Computed values

According to PET-OMat-S (machine-learned potential), CErGaRu<sub>2</sub> [Cmcm, orthorhombic] has a G<sub>H</sub> of 42.80 GPa, a Hill Young's modulus E<sub>H</sub> of 117.4 GPa, a Poisson's ratio (Voigt–Reuss–Hill average) of 0.371, a polycrystalline longitudinal sound velocity of 4.681 km/s, a speed of sound (shear waves, polycrystal) of 2.118 km/s and a Debye temperature from elastic wave velocities of 283.9 K.
At the GW (G0W0 from r²SCAN) level, RuO<sub>4</sub> (ruthenium tetroxide) [C2/c, monoclinic] ((001) in-plane biaxial strain of -1%) shows a theoretical energy gap of 4.79 eV.
According to SOGGA, BeHg<sub>4</sub>Se<sub>5</sub> [I-4, tetragonal] ((100) in-plane biaxial strain of +1.6%) has a mean atomic volume of 25.9 A^3/atom.
At the B3LYP level, CaO2PbS2Zn2 [P3m1, trigonal] (constrained to the SrPbZn2O2S2 lattice) shows a theoretical energy gap of 3.62 eV.
At the PET-MAD-S 1.6 (machine-learned potential) level, ordered CuGaSe<sub>0.5</sub>Te<sub>1.5</sub> [Cm, monoclinic] shows a bulk modulus B of 53 GPa.
At the optB88-vdW level, GeIr [P6<sub>3</sub>mc, hexagonal] shows a ΔH<sub>f</sub> of 0.20 eV per atom. Experimentally, GeIr (Pnma) has a formation enthalpy of -66.2 kJ/mol (by direct synthesis calorimetry).
According to SevenNet-0 (machine-learned potential), ordered Rb<sub>0.8</sub>Cs<sub>0.2</sub>H [R-3m, rhombohedral] (remark: without LO-TO splitting) has a top zone-centre optical mode of 523 cm⁻¹.
According to optB86b-vdW, In<sub>2</sub>Pu [Cmmm, orthorhombic] ((100)-plane biaxial strain: +2.25%, cell clamped out of plane) (remark: not the ground state) has an average DOS within approximately ±0.4 eV of the Fermi level of 2.535 states/eV per atom and a maximum local spin moment of 5.249 Bohr magnetons.
At the r2SCAN meta-GGA level, MoO<sub>6</sub>Sr<sub>3</sub> [P2<sub>1</sub>/c, monoclinic] ((100) in-plane biaxial strain of +2%) (remark: doubtful) shows a hole effective mass (harmonic mean over directions) of 4.154 m_0.
According to WC, Ca<sub>3</sub>CdZn<sub>3</sub> [Imm2, orthorhombic] has a ΔH<sub>f</sub> of -0.20 eV per atom.
According to SevenNet-0 (machine-learned potential), Co<sub>8</sub>Ga<sub>4</sub>Mn<sub>3</sub>Ti [Pm-3m, cubic] has a G<sub>H</sub> of 49.89 GPa, a Hill Young's modulus E<sub>H</sub> of 135.8 GPa, an elastic constant C<sub>11</sub> of 191.2 GPa, an elastic constant C<sub>12</sub> of 149.2 GPa, an elastic constant C<sub>44</sub> of 87.82 GPa and a Poisson's ratio (Voigt–Reuss–Hill average) of 0.361.
According to MS1, Li3CrH6 [C2/m] has a magnetization M of 0.30 Bohr magnetons per atom.